First-principles data

r2SCAN run on La5In2 [C2/c] finished: ΔEf = -0.39 eV atom⁻¹
r2SCAN+rVV10 run on orthorhombic BaCdGeTe4 [Ama2] finished: computed energy gap = 0.82 eV
r2SCAN run on L12 FePd3 [Pm-3m] finished: ΔEf = -0.16 eV atom⁻¹ [expt.: formation enthalpy = -63.99 kJ/mol, or -0.1658 eV/atom (high-temperature direct synthesis calorimetry)]
the study of a defect (r2SCAN, along one configuration coordinate) run on B1 magnesium monosulfide, Ag dopant on a Mg site (Ag_Mg) finished: FWHM of the defect emission band at 300 K = 0.45 eV, Huang-Rhys factor of the defect = 16.3
r2SCAN run on Ti9O2N4 [C2/m] finished: B0 = 210 GPa
r2SCAN, against HSE06's band edges run on rhombohedral La3O6Sc [R-3], Zn interstitial defect (Zn_i) finished: donor transition level below the conduction band minimum = 1.83 eV, acceptor level above the VBM = 4.74 eV, deepest defect transition level, from the nearer of the VBM and CBM = 1.83 eV
PBEsol run on orthorhombic In3Pt4Sr2 [Cmce], neutral missing Sr atom (V_Sr), Sr-rich finished: formation enthalpy = 2.99 eV
r2SCAN run on triclinic Ag23F8LiS8 [P1] finished: net spin moment = 0.00 μB/atom
r2SCAN run on monoclinic Ga4O7Sr(100) surface [C2/c] finished: surface energy γ = 1.36 J/m^2
HSE06 run on orthorhombic BaO5Sn2 [Pnma] finished: computed energy gap = 3.44 eV
r2SCAN run on TbNi3Cu2 [P6/mmm], (20-21) surface, no spin finished: surface energy γ = 1.90 J/m^2
r2SCAN run on monoclinic ordered Sr0.75Ca0.25TiO3 [C2] finished: net spin moment = 0.00 μB/atom